Simulation summary

Calculations on ordered AlP0.4As0.6 (space group R3m, No. 160) (+1% (0001) biaxial strain) with PBE0 yield a theoretical direct band gap of 3.367 eV.
With LDA, we obtain for tetragonal bismuthyl chloride (at p = 2 GPa) a theoretical direct band gap of 2.901 eV. As measured, BiOCl (P4/nmm) at ambient pressure has a smallest direct gap of 3.5 eV (298 K, optical absorption).
Calculations on ordered K0.5Li0.5TaO3 (space group R3, No. 146) with HSE06@PBE yield a theoretical direct band gap of 4.672 eV.
With PBE, we obtain for CsCl-type rubidium chloride a theoretical direct band gap of 4.855 eV. In the lab, RbCl (NaCl structure, Fm-3m) shows a band gap of 8.5 eV.
With PBE0, we obtain for Pb2ZrTiO6 (space group P4/mmm) a theoretical direct band gap of 4.017 eV.
With PBEsol0, we obtain for ordered W0.5Mo0.5SeTe (space group P-6m2, No. 187) a theoretical direct band gap of 2.003 eV.
Calculations on w-BN (space group P63mc) (+3% uniaxial strain along [11-20], other dimensions held) with HSE06@PBE yield a theoretical direct band gap of 9.547 eV. In the lab, BN (hexagonal layered, P63/mmc) shows a smallest direct gap of 6.36 eV (film, 300 K, photocurrent excitation spectroscopy).
With GFN1-xTB (tight binding), we obtain for ordered Ge0.125Si0.875 (space group P-43m, No. 215) (under uniaxial strain of +2% in the [111] direction) a theoretical direct band gap of 0.200 eV.